Simulation summary

When the (110) surface of Ru4AlGe3 (P4/mmm) is calculated with r²SCAN, the surface energy is 1.7 J/m2.

When Ba16Co15MnO48 (P-1) is calculated with r2SCAN+U, the density is 6.06 g/cm³ and the energy above competing phases is -1 meV/atom.

We ran r2SCAN+D4 on Ac4Ir2Cl (R-3m, No. 166) and found that its bulk modulus is 37 GPa.

When CuNiV4O12 (C2) is calculated with r2SCAN, Reuss's bound at 300 K, the Reuss bulk modulus at 300 K by r2SCAN is 71.4 GPa.

When the (11-20) surface of PdPtBi2 (P-3m1, No. 164) is calculated with r²SCAN, the adsorption energy of H by r2SCAN is -0.25 eV.

We ran r2SCAN+U on Ni16HfSi15O48 (P1, No. 1) and found that its net moment is 0.0 μB/atom.

We ran r2SCAN0 on Pd8Pt7OsF48 (R-3, No. 148) (remark: the magnetic order is undecided) and found that its largest atomic moment is 1.52 μB, its magnetisation is 0.14 T and its lead of parallel spins over the best other order is -3 meV per magnetic atom.

When Ga16MoTe7Se32 (I4/m, No. 87) is calculated with HSEsol (remark: the magnetic order is undecided), the net moment is 0.1 μB/atom.

We ran HSE on Al2SnTe (P-4m2, No. 115) and found that its calculated least direct gap is 1.06 eV and its calculated band gap with spin-orbit coupling is 0.80 eV.

We ran HSE06+D3 on Cu2ZnSiTe2S2 (C2, No. 5) and found that its volume is 21 Å³/atom.

We ran r2SCAN+rVV10 on RbSb2Se4 (P-1, No. 2) (remark: no self-trapped carrier was found) and found that its hole self-trapping energy is 0.00 eV.

When the (111) surface of Ni27ZnSi26 (Pm-3m) (no spin) is calculated with r²SCAN, the surface energy is 0.8 J/m2.

We ran r2SCAN+rVV10 on SrAgTeF (P4/nmm, No. 129) and found that its bulk modulus is 55 GPa.

When Cu2GeSe2S (Cmc21, No. 36) is calculated with an optimally tuned hybrid (PBE-based), the tuned share of exact exchange at short range is 24.9 % and the spread of the Wannier function that it's tuned on is 3.82 Å².

When Mo2Si (I4/mcm, No. 140) is calculated with HSE, the calculated band gap is 0.0 eV.

When scheelite-type calcium wolframate is calculated with an estimate of Ce³⁺'s light (PBEsol ΔSCF and a learned potential's force constants, scaled to measurement), the estimated energy of Ce³⁺'s 5d-4f emission is 2.93 eV.

When the (10-11) surface of Y5Ga3 (P63/mcm, No. 193) is calculated with r²SCAN, the work function is 3.2 eV.

We ran HSE on Cs3In2I7 (I4/mmm, No. 139) and found that its calculated band gap is 0.0 eV.

We ran GGA-PBEsol on ZnHf4N3 (P63/mmc) and found that its volume is 13 Å³/atom.

We ran r2SCAN+rVV10 on the (100) surface of ordered Cd0.25Zn0.75Se (P-43m, No. 215) and found that its surface energy is 0.7 J/m2.

When Ca7Zr8Sb(BO3)16 (P-1) is calculated with PBE0 (remark: the magnetic order is undecided), the net moment is 0.0 μB/atom.

When the (110) surface of Ca2Ge7O16 (P-4b2, No. 117) is calculated with r²SCAN, the surface energy is 1.1 J/m2.

We ran r²SCAN on the dilute limit of Cu doping in A15 triniobium germanide and found that its heat of solution of Cu is 0.33 eV, its heat of solution of Cu at saturation is 0.36 eV, its change of volume by one atom of Cu is -1.3 Å³ and its excess of the heat at saturation over that from the element is 0.03 eV.

We ran r²SCAN on Ti12SnSb3 (Pmmm) and found that its largest atomic moment is 0.73 μB, its magnetisation is 0.44 T, its size of the spin polarisation at Fermi level is 24 % and its lead of parallel spins over the best other order is 29 meV per magnetic atom.